trigonal MgZn2O3 (P-3m1), (0001) biaxial strain, ε = +1.6%
functional: r2SCAN
calculated band-gap energy: 2.1 eV
experiment: MgZn2O3 (alloy, P63mc): band gap = 3.99 eV (film, optical transmission)

LuNiSb (F-43m), on the lattice of ScNiSb
functional: r2SCAN
calculated band-gap energy: 0.3 eV

hexagonal CaCdOS (P6_3mc), +1% strain applied along the [0001] axis
functional: HSE06
calculated band-gap energy: 2.8 eV

triclinic Ba2Cu2Cd2Te5 (P1)
functional: HSE06
calculated band-gap energy: 1.4 eV

trigonal RbNiO6I (P312), in the KNiO6I lattice
functional: HSE06
calculated band-gap energy: 3.2 eV

SrMnSn (P4/nmm), at 2 GPa
functional: HSE06
calculated band-gap energy: 0.2 eV

monoclinic zinc molybdenum oxide (C2/c)
functional: rVV10
calculated band-gap energy: 2.5 eV
experiment: ZnMoO4 (P2/c): optical gap = 3.17 eV (at an unstated temperature, by optical absorption, on a powder of microcrystals)

trigonal NaBaVF6 (P312), (0001) in-plane biaxial strain of +1%, no out-of-plane cell relaxation
functional: sX-LDA
calculated band-gap energy: 5.2 eV